According to PBE, B2 HfRu (Pm-3m) has an atomic volume of 17.0 Å3/atom. Experiment gives HfRu (Pm-3m) a volume of 16.90 Å³/atom (diffraction).
According to LDA, cubic ZnTe (at 4.5 GPa) has an atomic volume of 24.9 Å3/atom. As measured, ZnTe (F-43m) at ambient pressure has a volume of 28.08 Å³/atom (diffraction).
At the PBE level, hexagonal InPd₂Sb (P-6m2) shows an atomic volume of 20.8 Å3/atom.
At the r2SCAN level, tetragonal LaSCl (P4/nmm) shows an atomic volume of 27.5 Å3/atom. Experiment gives LaSCl (Pbcm) a volume of 28.01 Å³/atom (diffraction).
According to r2SCAN, tetragonal Ti₃HfCN₃ (P4mm) has an atomic volume of 10.3 Å3/atom.
At the PET-OMat-S (machine-learned potential) level, TaMo2 (P-3m1) shows an atomic volume of 16.5 Å3/atom.
At the WC level, rhombohedral KScO₂ (R-3m) shows an atomic volume of 13.5 Å3/atom.
According to rVV10, tetragonal ZrO₂ (biaxially strained by +3% in the (001) plane) has an atomic volume of 12.2 Å3/atom. When unstrained ZrO2 (P42/nmc) is measured, the volume is 11.13 Å³/atom (diffraction).
At the PET-OMat-S (machine-learned potential) level, tetragonal GaAl₃Sb₂As₂ (P-4m2) shows an atomic volume of 26.7 Å3/atom.
According to r2SCAN+D3(BJ), trigonal CsRb₂I₃ (P-3m1) has an atomic volume of 44.1 Å3/atom.
According to PBE, W2CSi (P-6m2) has an atomic volume of 12.6 Å3/atom.
At the r2SCAN level, ZrNbMoC2 (R3m) shows an atomic volume of 13.3 Å3/atom.
At the PET-OMAD-S (machine-learned potential) level, CoCu2Al (P4/mmm) shows an atomic volume of 11.4 Å3/atom.
At the PET-OMat-S (machine-learned potential) level, Si2N2O (Cmc21) (+3% uniaxial strain along [010]) shows an atomic volume of 12.4 Å3/atom. In experiments on unstrained Si2N2O (Cmc21), the volume is 11.76 Å³/atom (diffraction).
According to PBEsol, tetragonal ordered BeSe₀.₅S₀.₅ (P-4m2) ((2+2) SL) has an atomic volume of 15.5 Å3/atom.
At the PET-OMAD-S+D3(BJ) (machine-learned potential) level, rock-salt CaS (Fm-3m) (biaxially strained by +1.5% in the (001) plane) shows an atomic volume of 22.0 Å3/atom. Experiment gives unstrained CaS (Fm-3m) a volume of 23.03 Å³/atom (diffraction).